DFT results

CsCl-type CoSi
functional: DFT (LDA)
net magnetization: 0.14 Bohr magnetons per atom

InPS4 [I-4]
functional: optB88-vdW
electron effective mass m*: 0.35 m0

BaO6SrZr2 [Cmcm], +1.6% equibiaxial strain in (001)
functional: DFT-r2SCAN
longest O bond length in the first coordination shell: 2.137 Å
lattice strain Δd/d0 of the (001) planes: -0.983 %

CdZnTe2 [R3m]
functional: DFT-PBEsol
electron effective mass m*: 0.05 m0

HfN2W [P-6m2], +4.5% equibiaxial strain in (0001)
functional: LAK
computed bandgap energy: 0.00 eV

zinc-blende CdS [F-43m]
functional: r²SCAN+D4
remark: without LO-TO splitting
highest optical phonon frequency at Γ: 233 cm^-1
measured: CdS (F-43m): highest zone-centre phonon 246 cm⁻¹ (film, 4.1 nm, 100 K, in situ resonant Raman)

Ba2NiMoSe6 [Fm-3m], at 3 GPa
functional: SevenNet-0 (machine-learned potential)
volume per atom: 24.7 Å³ per atom

AlAsGa2P2 [Imm2]
functional: PET-MAD-S 1.6 (machine-learned potential)
heat of formation: -0.55 eV per atom

GeSn2Te3 [P-3m1]
functional: DFT-PBE
a-axis lattice constant: 4.423 Å
lattice constant c: 10.91 Å
mass density: 6.222 g/cm3
nearest-neighbor distance averaged over all atoms: 3.111 Å
shortest Te nearest-neighbour distance: 3.039 Å
longest Te bond length in the first coordination shell: 3.188 Å

4H-CSi, -1% equibiaxial strain in (11-20)
functional: DFT-r2SCAN
directionally averaged hole effective mass (harmonic mean): 0.594 m0
measured: unstrained CSi (4H, P63mc): hole mass 1 m_e (300 K)

2H-Se2W, [0001] axis strained uniaxially by -1.2%
functional: PBE+D3(BJ)
remark: without LO-TO splitting
highest optical phonon frequency at Γ: 307 cm^-1
measured: unstrained Se2W (P63/mmc): highest zone-centre phonon 310 cm⁻¹ (resonant Raman scattering)

CGa [P6_3/mmc]
functional: LAK
remark: doubtful
⟨vF⟩: 7.456 10⁵ m/s